Computed values

Calculations on zirconium monosilicide (space group No. 141) with r²SCAN yield a volume per atom of 18 Å³/atom. In experiments on ZrSi (Cmcm), the volume is 17.49 Å³/atom (diffraction).
Calculations on MgZnBe2S4 (space group I-4) (temperature: 300, grain: 20, mass of: Zn, mass: 24.3) with Boltzmann equation in r2SCAN, with Zn's mass set to 24.3 yield a coherence fraction κC/(κP + κC) at 300 K from r2SCAN BTE calculations with one element's mass modified of 0.53 %, a four-phonon contribution to the total scattering rate of heat-carrying phonons at 300 K with one element's mass modified (BTE, r2SCAN) of 6.0 %, a phonon mean free path at 50% cumulative lattice thermal conductivity at 300 K (BTE, r2SCAN, one element's mass changed) of 139.3 nm, a κph,a (300 K, r2SCAN BTE, modified mass for one atomic species) of 29.58 W/(m K), a b-axis lattice thermal conductivity at 300 K (BTE, r2SCAN) with the atomic mass of one element changed of 29.58 W/(m K) and a lattice thermal conductivity along the c axis at 300 K (BTE, r2SCAN, one element's mass modified) of 26.52 W/(m K).
Calculations on Fe2BeAs2 (space group No. 11) with r²SCAN yield a maximum local magnetic moment of 2.89 Bohr magnetons, a magnetic polarization J of 0.00 T, an absolute spin polarisation at the Fermi level of 0.00 % and a min(E_non-FM) − EFM of -131 meV per magnetic atom.
Calculations on MgZnGe2As4 (space group I-4) (wavelength: 670, thickness: 2500, diameter: 30, bias: 5, gap: HSE06, bands: semilocal) with AMSET (on r2SCAN's bands) yield a μe in the photodiode of 5074.0 cm² V⁻¹ s⁻¹ and a μp in the photodiode of 427.9 cm² V⁻¹ s⁻¹.
Calculations on ZrTiS3 (space group No. 12) with r²SCAN yield a ΔHf of -1.8 eV/atom.
With r2SCAN+rVV10, we obtain for ZnIn2TeS3 (space group P2/m) a ΔHf of -0.7 eV/atom.
With r²SCAN, we obtain for a (110)-oriented Ag2BeSiTe4 surface (space group No. 121) (remark: may be polar) a surface energy γ of 0.3 J m-2.
With r²SCAN, we obtain for a (110)-oriented HgSb2 surface (space group No. 33) a surface energy γ of 0.2 J m-2.
Calculations on Sc4As3S (space group No. 65) with r²SCAN yield a bulk modulus K of 95 GPa.
Calculations on Cs2BiSb (space group No. 14) (temperature: 300) with r2SCAN+rVV10 yield a r2SCAN BTE lattice thermal conductivity along c at 300 K of 0.27 W/(m K).
Calculations on TiNbO3N (space group No. 12) with r2SCAN+U yield a ΔHf of -2.6 eV/atom.
With Boltzmann equation in r2SCAN, we obtain for PbCu2SiS4 (space group P3121) (temperature: 300) an average relative linewidth ⟨Γ/ω⟩ at 300 K from the r2SCAN phonon Boltzmann equation of 10.77 %.